Calculated properties

rev-vdW-DF2 predicts that Mn5Si3 (P63/mcm) (+3% biaxial strain in the (0001) plane) has a near-Fermi-level density of states (DOS, window half-width ≈ 0.4 eV) of 1.163 states/eV per atom. PBEsol gives RuIrCo (No. 156) (+2% uniaxial strain along [11-20]) a near-Fermi-level density of states (DOS, window half-width ≈ 0.4 eV) of 1.215 states/eV per atom, a largest local spin magnetic moment μ_spin of 1.373 Bohr magnetons, an elastic strain energy of 7.888 meV atom⁻¹ and a uniaxial stress (+ tensile, − compressive) of 9.408 GPa. LDA predicts that AuCuSn2 (No. 156) (+1% uniaxial strain along [0001]) has a near-Fermi-level density of states (DOS, window half-width ≈ 0.4 eV) of 0.321 states/eV per atom and a uniaxial stress (+ tensile, − compressive) of 1.553 GPa. PBE gives Zr3CN2 (No. 12) (+3% uniaxial strain along [100]) a near-Fermi-level density of states (DOS, window half-width ≈ 0.4 eV) of 0.301 states/eV per atom, an elastic strain energy of 12.59 meV atom⁻¹ and a uniaxial stress (+ tensile, − compressive) of 10.78 GPa. LDA predicts that TaWMo2Se8 (No. 187) (-1% biaxial strain in the (11-20) plane) has a near-Fermi-level density of states (DOS, window half-width ≈ 0.4 eV) of 0.203 states/eV per atom. PBEsol predicts that HgSTe4 (Pmmn) (at 6 GPa) (remark: doubtful) has a near-Fermi-level density of states (DOS, window half-width ≈ 0.4 eV) of 0.440 states/eV per atom. LDA gives Y3Pd4 (R-3) (+4.5% uniaxial strain along [0001]) a near-Fermi-level density of states (DOS, window half-width ≈ 0.4 eV) of 0.520 states/eV per atom, an elastic strain energy of 12.69 meV atom⁻¹ and a uniaxial stress (+ tensile, − compressive) of 4.428 GPa. r2SCAN predicts that FeCu3Co4Mn4Ni4 (I4mm) (at 10 GPa) has a near-Fermi-level density of states (DOS, window half-width ≈ 0.4 eV) of 0.691 states/eV per atom, a DOS spin polarization near EF of -31.22 % and a largest local spin magnetic moment μ_spin of 3.239 Bohr magnetons. TPSS gives Al4Zr2C5 (No. 166) (-1.5% biaxial strain in the (0001) plane) a near-Fermi-level density of states (DOS, window half-width ≈ 0.4 eV) of 0.172 states/eV per atom. r²SCAN+rVV10 predicts that Fe3Co4Ni2Si3 (No. 164) has a near-Fermi-level density of states (DOS, window half-width ≈ 0.4 eV) of 0.505 states/eV per atom, a DOS spin polarization near EF of -36.90 % and a largest local spin magnetic moment μ_spin of 3.069 Bohr magnetons. PBEsol predicts that WMo2N3 (No. 12) (-1.2% uniaxial strain along [001]) has a near-Fermi-level density of states (DOS, window half-width ≈ 0.4 eV) of 0.443 states/eV per atom, an elastic strain energy of 3.025 meV atom⁻¹ and a uniaxial stress (+ tensile, − compressive) of -8.411 GPa. PBEsol predicts that HfTi3Se8 (Cmmm) (remark: doubtful) has a near-Fermi-level density of states (DOS, window half-width ≈ 0.4 eV) of 0.664 states/eV per atom and a DOS spin polarization near EF of 42.28 %. Experiment gives MnPd2Sb (Fm-3m) an ordered moment of 4.4 μB (for Mn, magnetic and neutron diffraction study). AM05 predicts that MnPd2Sb (No. 123) (spins ferromagnetic) has a near-Fermi-level density of states (DOS, window half-width ≈ 0.4 eV) of 0.665 states/eV per atom, a DOS spin polarization near EF of -11.13 % and a largest local spin magnetic moment μ_spin of 3.902 Bohr magnetons. PBEsol gives WMn3Co4P4 (No. 6) (+2.25% biaxial strain in the (100) plane, other dimensions held) a near-Fermi-level density of states (DOS, window half-width ≈ 0.4 eV) of 0.596 states/eV per atom, a DOS spin polarization near EF of -11.48 % and a largest local spin magnetic moment μ_spin of 3.125 Bohr magnetons. PBE predicts that InSb-IV (Cmcm) has a near-Fermi-level density of states (DOS, window half-width ≈ 0.4 eV) of 0.374 states/eV per atom. PBE+D3(BJ) gives Sn4S7Te (P3m1) (+3% biaxial strain in the (0001) plane, other dimensions held) a near-Fermi-level density of states (DOS, window half-width ≈ 0.4 eV) of 0.147 states/eV per atom, an elastic strain energy of 17.38 meV atom⁻¹ and a mean in-plane stress σ∥ (positive = tensile) of 3.790 GPa.